| Formula | Symmetry | System | Method | Remark | E_form [eV atom⁻¹] | expt. |
|---|---|---|---|---|---|---|
| Pt3RhAl4 | R3 | - | LDA | - | -1.0 | - |
| ordered PtGe0.5Si0.5 | P4/mmm | - | MACE-MPA-0 (machine-learned potential) | - | -0.3 | - |
| TiPd4AlI2 | Imm2 | - | PBE+D3(BJ) | - | -0.5 | - |
| AuCu3O2 | R-3m | - | PBEsol | - | -0.3 | - |
| ordered Sb2S1.5Te1.5 | Cm | - | PBE+D3(BJ) | - | -0.2 | - |
| FeIrNi2 | Fm-3m | - | PBE | doubtful | 0.3 | - |
| Mn6RuPd | P-6m2 | - | SCAN | doubtful: it includes the strain energy of another functional's geometry | 0.3 | - |
| TiMoH | Cm | - | LDA | - | -0.3 | - |
| Ba2TaHfO6 | P4/mmm | - | PBEsol | - | -3.3 | - |
| TaTi3Si3Ge | Pm | - | PBEsol | - | -0.5 | - |
| AuIn | P4/mmm | - | PBEsol+D3(BJ) | doubtful: it includes the strain energy of another functional's geometry | -0.1 | AuIn (phase not stated): formation enthalpy -10.8 kcal/mol, or -0.234 eV/atom (298.15 K) |
| ScPb2PS6 | Fm-3m | - | PET-OMAD-S (machine-learned potential) | - | -0.5 | - |
| CaBAs | C2/m | - | PBEsol | - | 0.2 | - |
| BaCaYPO6 | F-43m | - | PBEsol | doubtful: it includes the strain energy of another functional's geometry | -2.9 | - |
| SrBiS2F | P4/nmm | - | PET-MAD-S 1.6+D3(BJ) (machine-learned potential) | - | -2.1 | - |
| LiZn3SbO6 | R-3c | - | PW91 | doubtful: it includes the strain energy of another functional's geometry | -1.4 | - |
| HfMoN2 | P-6 | - | MACE-MPA-0 (machine-learned potential) | - | -0.9 | - |
| Pd4Al3Sn | R3 | - | r2SCAN | - | -0.8 | - |
| RuVO4 | P21/c | - | LAK | doubtful: it includes the strain energy of another functional's geometry | -1.8 | - |
| CdSnO2 | P4mm | - | MACE-MPA-0+D3(BJ) (machine-learned potential) | - | -1.2 | - |
| ordered InSe0.75S0.25 | - | sheet | PBE+D3(BJ) | doubtful: it includes the strain energy of another functional's geometry | -0.4 | - |
| TaVSe5 | I4mm | - | PBEsol | - | -0.2 | - |
| Al3Ge2 | P4/mbm | - | PBE | - | 0.2 | - |
| alpha-MnS | - | - | PET-OMat-S (machine-learned potential) | not the ground state | -0.5 | formation enthalpy -213.8 kJ/mol, or -1.108 eV/atom (alabandite, 298.15 K) |
| Y2BiNbO7 | Imma | - | PBE | - | -2.7 | - |
| AlB3N4 | C2/m | - | rev-vdW-DF2 | - | -1.1 | - |
| RbBF4 | P4/mbm | - | PET-MAD-S 1.6 (machine-learned potential) | - | -2.7 | RbBF4 (Pnma): formation enthalpy -3.247 eV/atom (298.15 K, National Bureau of Standards critical evaluation of thermochemical measurements) |
| CuWSe4 | P2/m | - | LDA | - | -0.1 | - |
| pyrargyrite Ag3SbS3 | R3c | - | PET-OMAD-S (machine-learned potential) | - | -0.1 | formation enthalpy -141 kJ/mol (powder, 298 K, EMF with solid electrolyte) |
| AuFe | R-3m | - | PBE | - | 0.2 | - |
| SrCrO2 | P4/mmm | - | PBE | - | -2.2 | - |
| CuFeMn2O6 | R3 | - | PBE | doubtful: it includes the strain energy of another functional's geometry | -1.4 | - |